Computed values

We ran r²SCAN+rVV10 shifted to the HSE06 gap on C4H2CoN2O5S (P21, no. 4) and found that its n_b(589 nm) is 1.84, its 589 nm index of refraction with vibration direction approximately normal to (100) is 1.85 and its principal index of refraction at λ = 589 nm with vibration direction 6° from c is 2.09.
We ran r2SCAN on Na3Ce2NpS6 (C2/m, no. 12) and found that its conduction-band effective mass normal to the (001) plane is 0.94 m0, its effective electron mass in the b direction is 1.1 m0 and its effective electron mass in the a direction is 1.1 m0.
We ran r2SCAN on Ba3P6O6N8 (P-3, no. 147) and found that its nearest-neighbour bond length d(P–O) is 1.53 Å, its nearest-neighbour bond length d(P–N) is 1.60 Å and its nearest-neighbour bond length d(Ba–O) is 2.74 Å.
We ran HSE06 on BaBiIO6 (P312, no. 149) and found that its calculated minimum vertical gap between the valence and conduction bands is 4.09 eV, its calculated energy gap including spin-orbit interaction is 3.67 eV and its calculated direct band gap with SOC is 3.72 eV.
When Hf6AuBi2 (P-62m) is calculated with r2SCAN, the DOS at the Fermi level (SOC included) is 0.55 per eV per atom.
We ran r2SCAN on TiNi6In (P-6m2, no. 187) and found that its net magnetic moment μ is 0.00 μB per atom.
When Y3RuPt2 (P4/mmm, no. 123) is calculated with r2SCAN, the interband contribution to ε_2 at 0.5 eV is 62, the interband contribution to ε_2 at 0.75 eV is 43, the interband contribution to ε_2 at 1 eV is 34, the interband contribution to ε_2 at 1.25 eV is 26, the interband contribution to ε_2 at 1.5 eV is 20 and the interband contribution to ε_2 at 2 eV is 13.
When CsBaAsS4 (Pnma) is calculated with r²SCAN+rVV10, the volume is 29.4 Å³ per atom. In the lab, CsBaAsS4 (Pnma) shows a volume of 29.52 Å³/atom (220 K, diffraction).
We ran r²SCAN shifted to the HSE06 gap on Na2LaHgF8 (P-1, no. 2) and found that its n (λ = 589 nm, E at 48° to b) is 1.53, its principal index of refraction at λ = 589 nm with vibration direction 45° from c is 1.83 and its n (λ = 589 nm, E at 42° to b) is 1.97.
We ran r2SCAN on Nb5RuIr4 (P4/mmm, no. 123) and found that its nearest-neighbour bond length d(Nb–Ru) is 2.75 Å and its nearest-neighbour bond length d(Nb–Ir) is 2.80 Å.
We ran r²SCAN+rVV10 on TlPuSe2 (P63/mmc) and found that its volume is 29.9 Å³ per atom.
When TlGe2Se4 (Cm, no. 8) is calculated with r²SCAN+rVV10, the Se 4p PDOS per atom integrated over occupied states is 4.4 and the occupied Se 4p band center relative to the valence band maximum is -2.46 eV.